Compound  Space group  Case  Method  Remark  Volume [Å³/atom]  experiment
ZrMoIr2Si2  Pmc21  -  r2SCAN  -  15.1  -
InPd  No. 221  -  r2SCAN  -  17.5  -
ordered LuSb0.75P0.25  No. 221  -  PBE  doubtful  26.5  -
wolframite-type scandium tantalate  No. 13  -1.5% uniaxial deformation along [100]  PBE  -  11.9  -
ordered HfGe0.5Si0.5O4  No. 82  -  AM05  -  10.0  -
NbGaC2  No. 186  -  PBEsol  -  13.4  -
VTi2TaSi4  No. 25  -  PBE  -  14.7  -
ordered Hf0.5Ti1.5NbN3  No. 156  pressure: 6 GPa  PBEsol  -  9.9  -
Ba2FeNbO6 (BFN)  No. 38  -  SevenNet-0 (machine-learned potential)  -  14.1  -
ordered In0.5Al0.5N  No. 156  (0001) plane strained biaxially by +1.5%  PBEsol  -  13.2  -
LiNa2F3  No. 164  (0001) plane strained biaxially by +1%  RPBE  -  12.5  -
ordered CsI0.75Br0.25  No. 229  pressure: 1.5 GPa  PBE  -  43.9  -
Sn4CuAg11  No. 38  (001) plane strained biaxially by +1.6%  PBE  -  19.2  -
ordered Sn0.5Ge0.5Te  No. 166  -  PBEsol  -  28.4  -
KNaNb2O6  R3  -  SevenNet-0 (machine-learned potential)  -  13.3  -
Al5Sn  No. 12  -  PBEsol  -  18.1  -
Ni3CoHf2Si4  No. 21  -  PBEsol  -  13.2  -
Li4H3O3Cl  No. 11  -  PBE  -  11.4  -
YGaP2  No. 156  -  PBE  -  26.1  -
greenockite (cadmium sulphide)  -  pressure: 3 GPa  Stillinger-Weber (force field)  -  23.7  CdS (P63mc) at ambient pressure: volume 25.12 Å³/atom (diffraction)
SnZrS4  No. 12  -  LDA  -  21.3  -
FePO3  R3m  -  PET-OMat-S (machine-learned potential)  -  13.6  -
GaCu2Ag3Ni2  No. 47  pressure: 12 GPa  PBE  -  13.1  -
ordered ZnSe0.5S0.5  No. 156  -1% uniaxial deformation along [11-20]  Stillinger-Weber (force field)  -  21.2  -